Task: estimate the G0W0 from r²SCAN result for the barium palladium germanide BaPd2Ge (No. 59).
Answer: lifetime of electrons at 2 eV by G0W0 4.9 fs, inelastic mean free path of electrons at 2 eV by G0W0 2.5 nm, inelastic mean free path of electrons at 5 eV by G0W0 0.8 nm, lifetime of holes at 2 eV by G0W0 9.8 fs and inelastic mean free path of holes at 2 eV by G0W0 1.8 nm

Task: estimate the r²SCAN+rVV10 result for the (331) zinc-blende BePo surface (remark: may be polar).
Answer: surface energy 0.67 J/m²

Task: estimate the isotropic Eliashberg theory in r²SCAN result for SrNi3Ga2 (P6/mmm).
Answer: superconducting temperature by isotropic Eliashberg theory 0.0 K

Task: estimate the r²SCAN+rVV10 result for the (10-10) surface of SrIn2Bi2 (P63/mmc).
Answer: surface energy 0.56 J/m²

Q: What does r²SCAN+rVV10 give for the (111) surface of Ag4TeSe5 (Pm)?
A: The surface energy is 0.39 J/m².

Q: What does DFT (r2SCAN) give for CsCl-type HgCa?
A: The formation energy is -0.60 eV per atom.
When it is measured, the formation enthalpy is -114 kJ/mol (298 K, Knudsen effusion mass spectrometry).

Q: What does DFT (r2SCAN) give for the tantalum gallium carbide Ta4GaC3 (No. 194)?
A: The density is 13.58 g/cm³, the energy above competing phases is -8 meV/atom, the cohesive energy is 7.85 eV/atom and the states at Fermi level is 0.30 per eV per atom.

Q: What does DFT (r2SCAN) give for Ti6Si2B (P-62m)?
A: The plasma energy in r2SCAN is 2.99 eV, the resistivity at 300 K of a square wire 8 nm wide in r2SCAN is 18.7 μΩ cm, the phonon-limited resistivity at 77 K by Ziman's formula in r2SCAN is 2.29 μΩ cm, the Drude lifetime of the electrons at 300 K in r2SCAN is 19.6 fs, the rise of the phonon-limited resistivity with temperature at 300 K is 0.415 % per K and the ratio of the highest to the lowest resistivity by direction in r2SCAN is 4.97.

Q: What does HSE06, on the structure from r²SCAN+U, of the electrons alone, at long wavelengths give for the magnesium manganese titanium oxide MgMnTi2O6 (No. 146)?
A: The birefringence is 0.206 and the refractive index is 2.150.

Task: estimate the hybrid DFT (HSE06) result for ordered ZnTe0.8S0.2 (No. 44).
Answer: calculated band gap 1.92 eV

Task: estimate the DFT (r2SCAN) result for the titanium copper nitride Ti4CuN2 (No. 63).
Answer: magnetic moment 0.00 μB per atom

Q: What does DFT (r2SCAN) give for the barium titanium sulfide Ba3TiS5 (No. 140)?
A: The volume is 27.9 Å³ per atom.
As measured, Ba3TiS5 (I4/mcm) has a volume of 27.40 Å³/atom (diffraction).